* MgPt<sub>2</sub>ScY (I-4m2, No. 119), (001) biaxial strain, ε = +0.5%: r²SCAN cell parameter a 4.147 angstrom, c 12.13 angstrom, mass density 8.729 g cm⁻³, mean nearest-neighbour (NN) spacing 2.778 angstrom, minimum first-shell distance around Y 3.217 angstrom, longest Y–neighbour distance in the first coordination sphere 3.217 angstrom
* B<sub>2</sub>BaHfO<sub>6</sub> (R-3, No. 148): r²SCAN wavenumber of the lowest-lying optical phonon at the Brillouin zone centre (negative if imaginary) 75.67 cm^-1, relative permittivity ε<sub>r</sub> (electronic contribution, averaged over directions) 3.196, isotropically averaged refractive index n(λ → ∞) 1.788, optical birefringence (extraordinary minus ordinary) -0.133
* BaO<sub>2</sub>Zn (P3<sub>1</sub>21, No. 152), -3% uniaxial strain parallel to [1-100]: Hartree-Fock atomic volume 17.4 Å3/atom; vs observed: unstrained BaO2Zn (P3121): volume 17.00 Å³/atom (diffraction)
* RbF2 (I4/mmm), +3% uniaxial strain along [100], other dimensions held: GGA-PBEsol (remark: without LO-TO splitting) highest Γ-point phonon frequency 423 cm^-1
* Al<sub>2</sub>GaN<sub>3</sub> (I-4m2, No. 119), +2.4% uniaxial strain parallel to [100]: GGA-PBEsol atomic volume 10.9 Å3/atom
* KNaMgTe2 (I-4m2): HSE12 calculated lowest direct bandgap 2.884 eV
* CdMgO<sub>6</sub>TeZn (R3, No. 146): DD-RSH-CAM calculated lowest direct bandgap 5.163 eV
* Al4GaN5 (Immm): HISS calculated band gap 5.29 eV
* AgCaYZn (F-43m, No. 216): r2SCAN+rVV10 atomic volume 23.3 Å3/atom
* Mg3Zr2TiN6 (C2/m): r²SCAN hole effective mass m<sub>h</sub>* harmonically averaged over directions 0.481 m_e, highest Γ-point phonon frequency of the simulation cell 672.4 cm^-1, ΔH<sub>mix</sub> relative to MgTiN<sub>2</sub> (R-3m) and MgZrN<sub>2</sub> (R-3m) 22.67 meV/atom
* SiSn (Pnnm): GGA-PBEsol θ<sub>D</sub> from elastic constants 318.7 K
* C<sub>4</sub>Si<sub>2</sub>TaTi (P3m1, No. 156): BLYP atomic volume 12.6 Å3/atom
* SnPt3Ge2 (P6/mmm): MS0 atomic volume 18.3 Å3/atom
* Ag<sub>5</sub>Sn (P-62m, No. 189), +2% biaxial strain in (0001), no Poisson relaxation: HSE D(E) averaged from about 0.2 eV below to about 0.2 eV above E<sub>F</sub> 0.290 states/eV per atom, average in-plane stress (tensile positive) 3.356 GPa
* C<sub>4</sub>NbSiTi<sub>2</sub> (P3m1, No. 156): HSE wavenumber of the lowest-lying optical phonon at the Brillouin zone centre (negative if imaginary) 98.20 cm^-1
* CGeSi<sub>5</sub>Sn (Pmm2, No. 25), sheared by +6.75% between the [001] and [010] axes: HSE D(E) averaged from about 0.2 eV below to about 0.2 eV above E<sub>F</sub> 0.055 states/eV per atom, strain energy 20.58 meV/atom, shearing stress (τ) 5.109 GPa